Crystal  Symmetry  System  Functional  Result  expt.
TiAl2  I41/amd  -  HSE  electronic DOS in a window of about ±0.4 eV centered on the Fermi energy 0.325 states/eV per atom  -
Nb5Te4  I4/m  -  r²SCAN-L  electronic DOS in a window of about ±0.4 eV centered on the Fermi energy 0.648 states/eV per atom  -
ScPtPd2  P4/mmm  neutral vacant palladium site, 32 atoms per supercell  r²SCAN+SOC  electronic DOS in a window of about ±0.4 eV centered on the Fermi energy 0.605 states/eV per atom  -
SrPt2Zn3  P6/mmm  -  r²SCAN  electronic DOS in a window of about ±0.4 eV centered on the Fermi energy 0.357 states/eV per atom  -
TaNbNi2Al4  Cm  Sn substituting for Ta, 1 in 4  HSE  electronic DOS in a window of about ±0.4 eV centered on the Fermi energy 0.392 states/eV per atom  -
MgCr5Se8  I-4m2  chlorine dopant on a selenium site (next to 4 Cr), 1 out of 16  LDA  electronic DOS in a window of about ±0.4 eV centered on the Fermi energy 0.296 states/eV per atom; spin polarization ratio near the Fermi energy 96.32 %; net spin magnetisation per cell 33 Bohr magnetons; maximum spin magnetic moment on a single atom 3.838 Bohr magnetons  -
SrMgAl3  I-4m2  neutral vacant strontium site, 45 atoms per supercell  HSE  electronic DOS in a window of about ±0.4 eV centered on the Fermi energy 0.254 states/eV per atom  -
SrLaY2Co  P2/m  -  HSE  electronic DOS in a window of about ±0.4 eV centered on the Fermi energy 0.892 states/eV per atom  -
L21 TiCo2Al  -  -  OFR2  electronic DOS in a window of about ±0.4 eV centered on the Fermi energy 0.401 states/eV per atom; spin polarization ratio near the Fermi energy 84.88 %; maximum spin magnetic moment on a single atom 0.664 Bohr magnetons  ordered moment 0.35 μB (for Co)
MgCu4In  F-43m  gold dopant on a copper site, 1 out of 16  GGA-PBEsol  electronic DOS in a window of about ±0.4 eV centered on the Fermi energy 0.392 states/eV per atom  -
Sr2AuAl7  P4mm  -  HSE  electronic DOS in a window of about ±0.4 eV centered on the Fermi energy 0.255 states/eV per atom  -
Co5Pt3Pd2  P4/mmm  Au substituting for Co (next to 4 Co, 4 Pd and 4 Pt), 20% Au  HSE  electronic DOS in a window of about ±0.4 eV centered on the Fermi energy 0.382 states/eV per atom; spin polarization ratio near the Fermi energy -41.82 %; net spin magnetisation per cell 10.4 Bohr magnetons; maximum spin magnetic moment on a single atom 2.464 Bohr magnetons  -